Simulation summary

At the r2SCAN level, LaNiO$_3$ (R$\bar{3}$c) shows a lattice constant a of 5.425 Å, a lattice constant c of 13.08 Å, a density of 7.337 g/cm³, a mean distance to the nearest neighbour of 2.034 Å and a shortest distance between two atoms of 1.923 Å. In the lab, it shows a = 5.454, c = 13.101 Å (diffraction) and a density of 7.212 g/cm³ (perovskite, from unit-cell volume). According to HSE06, Be3Mn4Si3O12S (P-43n) (remark: not the ground state) has a bulk modulus of 124 GPa. Measurements on it find a bulk modulus of 111 GPa (helvite, single crystal, single-crystal compression).